Computed values

Task: estimate the PBEsol result for cubic tantalum monoarsenide (TaAs) [Fm-3m].
Answer: bulk modulus 171 GPa

Task: estimate the vdW-DF result for monoclinic hafnium zirconate (HfZrO4) [Pc] (-1.6% (001) biaxial strain).
Answer: energy relative to the unstrained cell 7.741 meV/atom and mean in-plane stress, positive in tension -6.600 GPa

Q: What does PBE give for monoclinic H2YGaO4 [Pm] (-2% (001) biaxial strain)?
A: The mean electron effective mass is 0.40 electron masses.

Q: What does r2SCAN give for orthorhombic TaAl [Cmmm]?
A: The volume is 16.5 Å³ per atom.

Q: What does HSE06@PBE give for GaAlN2 [P3m1]?
A: The computed smallest direct gap is 4.119 eV.

Q: What does PBE+D3(BJ) give for 1T-vanadium(IV) telluride [P-3m1] (ε_[0001] = +2%, uniaxial)?
A: The density of states within about 0.2 eV of the Fermi level is 0.665 states/eV per atom, the mean Fermi velocity is 3.282 10⁵ m/s, the spin polarisation near the Fermi level is 1.96 %, the largest spin moment on one atom is 0.729 μB, the energy relative to the unstrained cell is 1.019 meV/atom and the uniaxial stress, positive in tension is 0.716 GPa.

Task: estimate the SevenNet-0 (machine-learned potential) result for rhombohedral KNbSe3 [R3m].
Answer: formation energy -0.80 eV per atom

Q: What does PBE+D3(BJ) give for cubic AgSe [F-43m] (remark: without LO-TO splitting)?
A: The highest zone-center phonon frequency is 172 cm⁻¹.

Q: What does PET-MAD-S 1.6 (machine-learned potential) give for Si2GeSn [P3m1] (-0.8% uniaxial strain along [11-20])?
A: The energy relative to the unstrained cell is 0.566 meV/atom and the uniaxial stress, positive in tension is -0.864 GPa.

Task: estimate the WC result for hexagonal Ir2Si [P63/mmc] (under 10 GPa pressure).
Answer: density of states within about 0.2 eV of the Fermi level 0.466 states/eV per atom

Q: What does PBE give for monoclinic Sc5AlN6 [C2/m] (remark: doubtful: the gap is so narrow that the bands may be inverted)?
A: The hole mass (harmonic mean over directions) is 0.388 m_e.

Q: What does vdW-DF-C09 give for monoclinic Cd5Ge3O8 [Cm]?
A: The computed band gap is 0.00 eV.

Task: estimate the r2SCAN result for tetragonal zirconium trialuminide (under 6 GPa pressure).
Answer: volume 16.4 Å³ per atom
When ZrAl3 (I4/mmm) at ambient pressure is measured, the volume is 17.34 Å³/atom (diffraction).

Task: estimate the PBEsol result for rhombohedral Ti7C3N4 [R3m].
Answer: density of states within about 0.4 eV of the Fermi level 0.313 states/eV per atom

Q: What does SevenNet-0 (machine-learned potential) give for Sr2PbTiO6 [P4/mmm]?
A: The formation energy is -2.38 eV per atom.

Task: estimate the r2SCAN result for orthorhombic AlB2N3 [Cmc21] (under 8 GPa pressure).
Answer: computed band gap 4.94 eV

Q: What does r2SCAN give for orthorhombic ZnHgSeTe [Pmm2]?
A: The volume is 28.7 Å³ per atom.

Task: estimate the optB88-vdW result for ZrSiC2 [R3m].
Answer: hole mass (harmonic mean over directions) 0.700 m_e

Task: estimate the PBEsol result for hexagonal ZrMn6Al3As3 [P-6m2] (+1.5% (0001) biaxial strain).
Answer: volume 14.1 Å³ per atom

Task: estimate the PBEsol result for a 2D sheet of stannous sulfide (SnS).
Answer: computed smallest direct gap 1.304 eV

Q: What does MACE-MPA-0 (machine-learned potential) give for trigonal calcium digermanide (CaGe2) [P-3m1]?
A: The formation energy is -0.46 eV per atom.

Q: What does PBEsol give for a 2D sheet of copper aluminium ditelluride (CuAlTe2) (uniaxial strain of +6% in the sheet plane, transverse to the shortest primitive vector)?
A: The mean electron effective mass is 0.21 electron masses.

Q: What does HSE06@PBE give for rhombohedral Na2Li2OTe [R3m]?
A: The computed smallest direct gap is 1.733 eV.

Q: What does r2SCANh give for rhombohedral Mg3ZnO4 [R-3m] (ε_[11-20] = -0.5%, uniaxial)?
A: The computed band gap is 4.75 eV.

Task: estimate the SevenNet-0 (machine-learned potential) result for PdNiSi2 [Pmm2] (remark: doubtful: it relaxed to a cell whose proportions differ from the given one's by over 8%).
Answer: formation energy -0.44 eV per atom

Task: estimate the PBE+D3(BJ) result for monoclinic Zr2I3Br3 [Pm].
Answer: lowest optical phonon at the zone centre (negative if imaginary) 43.19 cm⁻¹

Task: estimate the vdW-DF result for rhombohedral Sc3GaO6 [R3] (-3% (11-20) biaxial strain) (remark: doubtful).
Answer: hole mass (harmonic mean over directions) 1.371 m_e

Task: estimate the WC result for paraelectric lithium metaniobate.
Answer: computed smallest direct gap 2.668 eV
In the lab, LiNbO3 (R3c) shows a smallest direct gap of 3.8 eV (single crystal, optical absorption).

Task: estimate the PBE result for B2 IrAl.
Answer: lattice constant a 3.016 Å, density 13.27 g/cm³, mean distance to the nearest neighbour 2.612 Å, shortest distance from Ir to its first shell of neighbours 2.612 Å and longest distance from Ir to its first shell of neighbours 2.612 Å
In experiments on IrAl (Pm-3m), a = 2.983 Å (powder) and the density is 13.709 g/cm³ (X-ray).

Task: estimate the PBE result for Ti2NBr [P-6m2].
Answer: volume 13.8 Å³ per atom

Task: estimate the optB88-vdW result for hexagonal NbTi2MoS8 [P-6m2] (ε_[11-20] = +0.8%, uniaxial).
Answer: density of states within about 0.4 eV of the Fermi level 0.385 states/eV per atom

Q: What does PBE+D3 give for cubic aluminium antimonide (-1.5% (001) biaxial strain)?
A: The energy relative to the unstrained cell is 3.630 meV/atom and the mean in-plane stress, positive in tension is -1.316 GPa.